{"compound": "2H-zinc sulfide", "expt.": "volume 19.81 Å³/atom (diffraction)", "method": "WC", "volume [Å³ per atom]": 19.6}
{"compound": "Ga5SbP3As", "space_group": "P1", "method": "PET-OMat-S+D3(BJ) (machine-learned potential)", "shear modulus (Hill average) [GPa]": 43.31, "Young's modulus (Hill average) [GPa]": 107.7, "highest zone-centre vibration of the computed cell [cm⁻¹]": 369.1, "energy of mixing from Ga5P4As and Ga5Sb4As in the I-4 structure [meV/atom]": 19.91, "Poisson's ratio (Hill average)": 0.244, "Vickers hardness (empirical estimate) [GPa]": 6.540}
{"compound": "phenacite-type germanium nitride", "method": "MS2", "calculated widest gap near the Fermi level [eV]": 2.079, "calculated gap between filled and empty levels [eV]": 2.079}
{"compound": "(11-20)-oriented 2H-gallium arsenide surface", "system": "8.0 Å thick film", "expt.": "GaAs (F-43m): ionisation energy 5.4 eV (clean surface prepared in UHV, approximate)", "method": "PBEsol", "ionization energy [eV]": 5.23}
{"compound": "rhombohedral ordered ZnSn0.5Ge0.5O3", "space_group": "R3", "system": "neutral Zn-on-Ge antisite (Zn_Ge), 40 atoms per supercell, pure elements as reference", "method": "MACE-MPA-0 (machine-learned potential)", "formation energy [eV]": 2.81}
{"compound": "(0001)-oriented tellurium-I surface", "system": "8.0 Å thick film", "expt.": "Te (P3121): work function 4.7 eV (contact potential)", "method": "PBEsol", "work function [eV]": 4.96}
{"compound": "triclinic ordered ZnSnSb1.5P0.5", "space_group": "P1", "method": "PBEsol", "energy of mixing from ZnSnSb2 and ZnSnP2 in the I-42d structure [meV/atom]": 18.43}
{"compound": "orthorhombic W2MoSi6", "space_group": "Fmmm", "method": "SevenNet-0 (machine-learned potential)", "remark": "without LO-TO splitting", "highest zone-center phonon [cm⁻¹]": 352}
{"compound": "Sb2Se3", "space_group": "Pnma", "system": "sheet, 2 layers", "expt.": "bulk Sb2Se3 (orthorhombic, Pnma): band gap 1.2 eV (0 K, approximate)", "method": "r²SCAN+rVV10", "calculated band gap [eV]": 0.92}
{"compound": "trigonal Cu2Al3", "space_group": "P-3m1", "system": "Au substituting for Cu (Au_Cu), site fraction 1/12", "method": "WC", "density of states within about 0.4 eV of the Fermi level [states/eV per atom]": 0.269}
{"compound": "(11-20)-oriented trigonal ordered Cd0.5Hg0.5S surface", "space_group": "P3m1", "system": "6.3 Å thick film", "method": "HSE06@PBE", "electron affinity [eV]": 4.16}
{"compound": "trigonal Ca3LaSn2", "space_group": "P-3m1", "method": "PBE", "density [g/cm³]": 4.410, "mean distance to the nearest neighbour [Å]": 3.292, "lattice constant a [Å]": 5.443, "lattice constant c [Å]": 7.287, "mean distance from La to its 11 nearest neighbours [Å]": 3.644, "mean distance from Ca to its 11 nearest neighbours [Å]": 3.535}
{"compound": "cubic niobium pyrophosphate", "space_group": "Pa-3", "system": "Bi substituting for Nb (Bi_Nb), site fraction 1/4", "method": "LDA", "remark": "doubtful: it includes the strain energy of another functional's geometry", "substitution energy [eV]": 2.24}
{"compound": "trigonal ordered HgS0.5Se0.5", "space_group": "P3m1", "method": "PET-OMat-S (machine-learned potential)", "elastic constant C44 [GPa]": 12.98, "Poisson's ratio (Hill average)": 0.351, "longitudinal speed of sound in a polycrystal [km/s]": 2.956, "transverse speed of sound in a polycrystal [km/s]": 1.415, "elastic Debye temperature [K]": 154.3}
{"compound": "rhombohedral SrMgSe2", "space_group": "R-3m", "system": "neutral Mg vacancy (V_Mg), biaxial ε_∥ = -1.5% in (0001) ({111} in cubic indices), 28 atoms/cell, μ_i from the pure elements", "method": "PBE", "remark": "doubtful: it includes the strain energy of another functional's geometry", "formation energy [eV]": 4.86}
{"compound": "(100)-oriented orthorhombic CoAgSn2 surface", "space_group": "Pmn21", "system": "5.8 Å thick film", "method": "PBE", "remark": "doubtful: it includes the strain energy of another functional's geometry", "surface energy [J/m²]": 0.76}
{"compound": "TiSSe", "system": "sheet", "method": "PBEsol", "remark": "doubtful: the average over energy may be far from the value at the Fermi level itself, and can even change the other way", "density of states within about 0.4 eV of the Fermi level [states/eV per atom]": 0.242}
{"compound": "Bi4S3Se3", "space_group": "C2/m", "method": "PBE+D3(BJ)", "remark": "doubtful: the gap is so narrow that the bands may be inverted", "hole mass (harmonic mean over directions) [m_e]": 0.167}
{"compound": "(110)-oriented CsCl-type potassium chloride surface", "system": "10.9 Å thick film", "method": "PBE", "mean distance to the nearest neighbour [Å]": 3.280, "distance between the film's outermost nuclei [Å]": 8.140, "shortest distance between two atoms [Å]": 3.259}
{"compound": "rock-salt indium arsenide", "method": "PBEsol", "density of states within about 0.2 eV of the Fermi level [states/eV per atom]": 0.606, "mean Fermi velocity [10⁵ m/s]": 8.096}
{"compound": "cubic lanthanum hexaboride", "space_group": "Pm-3m", "system": "Sr substituting for La (Sr_La), site fraction 1/8", "method": "PBEsol", "substitution energy [eV]": 0.86}
{"compound": "Rb2CaH4", "system": "(001) film, approximately 15 Å thick, with F on the outermost H sites", "method": "PBEsol", "electron affinity [eV]": 0.70}
{"compound": "(11-20)-oriented rhombohedral TiNbC2 surface", "space_group": "R-3m", "system": "9.3 Å thick film", "method": "r2SCAN", "density of states within about 0.2 eV of the Fermi level [states/eV per atom]": 0.352}
{"compound": "monoclinic ordered Si0.5Ge0.5", "space_group": "Cm", "system": "neutral Si vacancy (V_Si) (next to 2 Ge and 2 Si), supercell size: 30 atoms, chemical potential limit: Ge-rich", "method": "LDA", "formation energy [eV]": 3.27}
{"compound": "trigonal ordered Na0.5Li0.5Se0.25S0.75", "space_group": "P3m1", "method": "PBE+D3(BJ)", "hole mass (harmonic mean over directions) [m_e]": 1.421}
{"compound": "(100)-oriented tetragonal lutetium nickel borocarbide surface", "space_group": "I4/mmm", "system": "5.1 Å thick film", "method": "PBE", "work function [eV]": 4.11}
{"compound": "orthorhombic GaAl2N3", "space_group": "Immm", "system": "neutral H interstitial defect (H_i), 30 atoms per supercell, pure elements as reference", "method": "PBE", "formation energy [eV]": 3.46}
{"compound": "monoclinic ordered PtGe0.5Si0.5", "space_group": "P21/m", "method": "PBE", "shortest distance between two atoms [Å]": 2.417}
{"compound": "(110)-oriented cubic mercury telluride surface", "space_group": "F-43m", "system": "9.2 Å thick film", "expt.": "HgTe (F-43m): electron affinity 5.5 eV", "method": "LDA", "electron affinity [eV]": 4.50}
{"compound": "monoclinic Bi3SbSe3Te3", "space_group": "Cm", "method": "r²SCAN+D3(BJ)", "volume [Å³ per atom]": 31.5}
{"compound": "Ta2WMo2", "space_group": "Fmmm", "system": "(010) surface, 6.9 Å film", "method": "r2SCAN", "density of states within about 0.2 eV of the Fermi level [states/eV per atom]": 0.921}
{"compound": "(010)-oriented orthorhombic PdNi2 surface", "space_group": "Immm", "system": "5.3 Å thick film", "method": "PBEsol", "magnetic moment [μB per atom]": 0.61}